cubic LiNi₂Si (lithium nickel silicide) [Fm3̄m]
functional: DFT (LDA)
volume: 10 Å³ per atom

hexagonal TaW₂N₃ (tantalum tungsten nitride) [P6̄m2]
functional: DFT-PBE
density of states within about 0.2 eV of the Fermi level: 0.412 states/eV per atom

zincblende CdTe [F4̄3m]
functional: DFT-PBE
hole mass (harmonic mean over directions): 0.135 m_e
lab value: hole mass 0.72 m_e

B1 CaSe, at 4 GPa
functional: GW (G0W0 from PBE)
calculated band gap: 3.3 eV
lab value: CaSe (Fm-3m) at ambient pressure: band gap 3.85 eV

tetragonal LiSnP (lithium tin phosphide) [P4/nmm]
functional: MACE-MPA-0 (machine-learned potential)
remark: without LO-TO splitting
highest zone-center phonon: 329 cm⁻¹

Cr [Im-3m], at 2 GPa
functional: DFT-PBEsol
elastic constant C44: 104.4 GPa
Poisson's ratio (Hill average): 0.303
longitudinal speed of sound in a polycrystal: 7.755 km/s
transverse speed of sound in a polycrystal: 4.120 km/s
elastic Debye temperature: 615.5 K
lab value: Cr (Im-3m) at ambient pressure: longitudinal speed of sound 6.65 km/s (polycrystal, 293 K), transverse speed of sound 4.005 km/s (polycrystal, 293 K); Cr (bcc, Im-3m) at ambient pressure: C44 99 GPa (298 K), Poisson's ratio 0.21, Debye temperature 630 K

rocksalt CZr, at 16 GPa
functional: PET-OMAD-S (machine-learned potential)
longitudinal speed of sound in a polycrystal: 8.353 km/s
transverse speed of sound in a polycrystal: 4.822 km/s
elastic Debye temperature: 698.2 K
lab value: CZr (Fm-3m) at ambient pressure: longitudinal speed of sound 8.24 km/s (298 K), Debye temperature 649 K (calorimetric, per gram-atom basis, average or preferred value, low-temperature heat capacity)

fluorite-type SrCl2 [Fm-3m], +2% biaxial strain in the (001) plane
functional: DFT-PBEsol
energy relative to the unstrained cell: 3.997 meV/atom
mean in-plane stress, positive in tension: 1.562 GPa

BaSrF4 [P4/mmm]
functional: DFT-PBEsol
shear modulus (Hill average): 29.51 GPa
Young's modulus (Hill average): 77.26 GPa
highest zone-centre vibration of the computed cell: 342.2 cm⁻¹
energy of mixing from SrF2 and BaF2 in the Fm-3m structure: 13.43 meV/atom
Poisson's ratio (Hill average): 0.309
longitudinal speed of sound in a polycrystal: 4.745 km/s

IrAgCu2 [P3m1]
functional: PET-OMAD-S (machine-learned potential)
remark: without LO-TO splitting
highest zone-center phonon: 245 cm⁻¹

trigonal BeCdSSe [P3m1]
functional: GLLB-SC
calculated band gap: 3.3 eV

trigonal BGaPSb [P3m1], -3% uniaxial strain along [0001]
functional: AM05
volume: 19 Å³ per atom